Computed values

We ran HSE06 on orthorhombic CoSeI (Pmmn, orthorhombic) and found that its computed least direct gap is 0.70 eV.

We ran HSE06 on monoclinic Ag3ClF5 (C2/m, monoclinic) and found that its computed least direct gap is 1.12 eV.

When orthorhombic KNaGeF6 (Pnma, orthorhombic) is calculated with HSE06, the computed least direct gap is 8.63 eV and the computed band gap with spin-orbit coupling is 8.63 eV.

When cubic BaAgP (P213, cubic) is calculated with HSE06, the computed least direct gap is 1.75 eV and the computed band gap with spin-orbit coupling is 1.43 eV.

When monoclinic LiMoP2O7 (P21, monoclinic) is calculated with HSE06, the computed least direct gap is 4.40 eV.

We ran HSE06 on triclinic C26H18Cl6N2O2 (P-1, triclinic) and found that its computed least direct gap is 2.77 eV and its computed band gap with spin-orbit coupling is 2.74 eV.

We ran HSE06 on cubic BaNpF6 (Fm-3m, cubic) and found that its computed least direct gap is 4.27 eV.

We ran HSE06 on monoclinic Ba2MnCrO6 (C2/m, monoclinic) and found that its computed least direct gap is 2.49 eV.

When monoclinic Nb2PtS5 (C2/m, monoclinic) is calculated with HSE06, the computed least direct gap is 0.32 eV, the computed band gap with spin-orbit coupling is 0.17 eV and the computed least direct gap with spin-orbit coupling is 0.32 eV.

When monoclinic ZrV2Se4 (Cm, monoclinic) is calculated with r2SCAN, the computed least direct gap is 0.53 eV.

When trigonal Na2U(PO4)2 (P-3, trigonal) is calculated with HSE06, the computed least direct gap is 3.59 eV.

When triclinic Li2SeO3 (P-1, triclinic) is calculated with HSE06, the computed least direct gap is 6.02 eV and the computed band gap with spin-orbit coupling is 5.65 eV.

We ran HSE06 on MnBr2Cl2 (C2/c) and found that its computed least direct gap is 0.99 eV.

We ran HSE06 on tetragonal GdBiCuO4 (I4mm, tetragonal) and found that its computed least direct gap is 2.59 eV and its computed band gap with spin-orbit coupling is 2.44 eV.

When rhombohedral Cs2CeW3O12 (R-3m, rhombohedral) is calculated with HSE06, the computed least direct gap is 3.31 eV, the computed band gap with spin-orbit coupling is 3.23 eV and the computed least direct gap with spin-orbit coupling is 3.23 eV.

We ran HSE06 on KMo2SbO8 (P-1) and found that its computed least direct gap is 3.46 eV, its computed band gap with spin-orbit coupling is 3.40 eV and its computed least direct gap with spin-orbit coupling is 3.45 eV.

When trigonal KAsSeO6 (P312, trigonal) is calculated with HSE06, the computed least direct gap is 5.05 eV and the computed band gap with spin-orbit coupling is 4.84 eV.

We ran HSE06 on triclinic C30H26MnN4O4S2 (P-1, triclinic) and found that its computed least direct gap is 2.51 eV.

We ran HSE06 on monoclinic K2In2SnO6 (C2/m, monoclinic) and found that its computed least direct gap is 3.96 eV, its computed band gap with spin-orbit coupling is 3.85 eV and its computed least direct gap with spin-orbit coupling is 3.96 eV.

When brannerite-type MnV2O6 is calculated with GW (G0W0 from r2SCAN), the computed least direct gap is 2.05 eV, the computed band gap with spin-orbit coupling is 1.91 eV, the distance between the two spins' valence tops is 2.21 eV, the distance between the two spins' conduction bottoms is 0.12 eV, the quasiparticle weight at valence top is 0.68 and the quasiparticle weight at conduction bottom is 0.69. As measured, MnV2O6 (C2/m) has a smallest direct gap of 1.44 eV (powder, diffuse reflectance) and a band gap of 1.31 eV (powder, diffuse reflectance).

When GaSF (Pmn21) is calculated with r2SCAN+rVV10, the computed least direct gap is 4.02 eV.

We ran HSE06 on monoclinic Zn3(BO3)2 and found that its computed least direct gap is 4.98 eV and its computed band gap with spin-orbit coupling is 4.79 eV.

We ran HSE06 on monoclinic RbK2Pb2F7 (C2/m, monoclinic) and found that its computed least direct gap is 5.70 eV, its computed band gap with spin-orbit coupling is 4.71 eV and its computed least direct gap with spin-orbit coupling is 4.83 eV.

When rhombohedral MgPo(BO3)2 (R-3, rhombohedral) is calculated with HSE06, the computed least direct gap is 5.33 eV, the computed band gap with spin-orbit coupling is 3.81 eV and the computed least direct gap with spin-orbit coupling is 3.97 eV.